Calculated properties

At the LDA level, PdNiSi<sub>2</sub> [P4mm, No. 99] shows a volume of 12.4 Å³ per atom.

According to PBEsol, Pb3CdSSe3 [Cm] has an elastic Debye temperature of 194.1 K.

At the r2SCAN+D3(BJ) level, AsO2 [Pmna] shows a bulk modulus of 74 GPa.

According to HSE06+BSE, orthorhombic In2GaAlN4 [No. 38] has a median energy of the optical transitions of 6.171 eV.

According to MACE-MPA-0+D3(BJ) (machine-learned potential), Pb2SnTiO6 [Fm-3m] (remark: without LO-TO splitting) has a highest zone-center phonon frequency of 772 cm⁻¹.

At the N12 level, AlGa<sub>5</sub>As<sub>4</sub>Sb<sub>2</sub> [P3m1, No. 156] (under biaxial strain of -2.4% in the (0001) plane) shows an energy relative to the unstrained cell of 14.11 meV/atom and a mean in-plane stress, positive in tension of -3.821 GPa.

According to PBEsol, rhombohedral Rb2KCu3Bi2 [R-3m] has a bulk modulus of 19 GPa.

At the AM05 level, CdAuKTe<sub>2</sub> [P2/c, No. 13] shows a hole mass (harmonic mean over directions) of 0.594 m_e.

At the rev-vdW-DF2 level, Pt<sub>3</sub>Hf<sub>2</sub>SSe<sub>9</sub> [Cm, No. 8] shows a volume of 22.4 Å³ per atom.

According to LDA, Y<sub>4</sub>AsP<sub>2</sub>Se [P2/m, No. 10] has a calculated band gap of 0.00 eV.

At the SOGGA level, HfZrNbSb [I4/mmm] shows a volume of 20.1 Å³ per atom.

At the WC level, Pd<sub>2</sub>FeTi [I4/mmm, No. 139] (remark: doubtful) shows a density of states within about 0.2 eV of the Fermi level of 0.699 states/eV per atom, a mean Fermi velocity of 3.669 10⁵ m/s, a spin polarisation near the Fermi level of -44.67 % and a largest spin moment on one atom of 2.683 μB.

According to SevenNet-0 (machine-learned potential), CuSeO<sub>3</sub> [P2<sub>1</sub>/m, No. 11] has a volume of 12.3 Å³ per atom. In experiments on CuSeO3 (P-1), the volume is 13.20 Å³/atom (diffraction).

According to PBEsol, In<sub>4</sub>AlP<sub>3</sub>Bi<sub>2</sub> [I-4m2, No. 119] has a lowest optical phonon at the zone centre (negative if imaginary) of 22.30 cm⁻¹.

At the M08-SO level, ZrHfBa<sub>2</sub>F<sub>12</sub> [C222, No. 21] (under biaxial strain of +1.5% in the (100) plane) shows a calculated smallest direct gap of 12.24 eV.

At the r2SCAN level, BaCrSe3 [Pm-3m] (on the lattice of BaMoSe3) shows a net magnetic moment of 0.57 μB per atom.